Computed values

Compound, Symmetry, System, measured, Method, Remark, Result
Mn2Co4GeSb, R-3m, (0001)-plane biaxial strain: -2%, -, LDA, -, spin polarisation of the electronic states near the Fermi level -30.50 %; largest on-site spin moment 2.949 μ_B; average in-plane stress (tensile positive) -7.883 GPa
WTi3O8, C2/m, (001)-plane biaxial strain: +2%, -, PBEsol, "doubtful: the run may have ended in a false, metastable or unconverged electronic or spin state", spin polarisation of the electronic states near the Fermi level 11.18 %; largest on-site spin moment 0.134 μ_B
Fe2RuNi, R-3m, -, -, PBEsol, doubtful, spin polarisation of the electronic states near the Fermi level -20.74 %
KLaRu2O6, P4/mmm, +6.75% shear strain between [100] and [001], -, PBE, doubtful, spin polarisation of the electronic states near the Fermi level 13.45 %; largest on-site spin moment 0.341 μ_B
V5Si3, P63/mcm, -, -, RPBE, -, spin polarisation of the electronic states near the Fermi level 2.34 %; largest on-site spin moment 0.465 μ_B
AsVSe4, P-6m2, -, -, LDA, -, spin polarisation of the electronic states near the Fermi level -20.20 %; largest on-site spin moment 0.770 μ_B
Cu2CdSnO4, P-3m1, +1.5% biaxial strain in the (0001) plane, -, PBEsol, -, spin polarisation of the electronic states near the Fermi level -37.14 %; largest on-site spin moment 0.178 μ_B; elastic strain energy 2.085 meV/atom; average in-plane stress (tensile positive) 1.722 GPa
double perovskite Ba2CoMoO6, -, -, "ordered moment 2 μB (for Co, 4 K, neutron diffraction)", SCAN, -, spin polarisation of the electronic states near the Fermi level -100 %; largest on-site spin moment 2.698 μ_B
Ba2RuSnO6, P4/mmm, "under biaxial strain of +1% in the (001) plane, other dimensions fixed", -, PBEsol, doubtful, spin polarisation of the electronic states near the Fermi level 4.45 %; largest on-site spin moment 0.814 μ_B
Sr2RuHfO6, P4/mmm, -, -, PBE, doubtful, spin polarisation of the electronic states near the Fermi level -42.29 %; largest on-site spin moment 1.364 μ_B
CePtSi2, Cmcm, (100)-plane biaxial strain: +0.5%, "unstrained CePtSi2 (CeNiGe2-type orthorhombic, Cmcm): ordered moment 0.45 μB (powder, for Ce, 0.3 K, neutron diffraction)", PBE, -, spin polarisation of the electronic states near the Fermi level 56.22 %; largest on-site spin moment 0.363 μ_B; elastic strain energy 0.658 meV/atom; average in-plane stress (tensile positive) 1.099 GPa
CoFe, Fd-3m, -, "CoFe (ordered CsCl type, Pm-3m): ordered moment 3.05 μB (for Fe, approximate)", r2SCAN, -, spin polarisation of the electronic states near the Fermi level -69.10 %; largest on-site spin moment 2.724 μ_B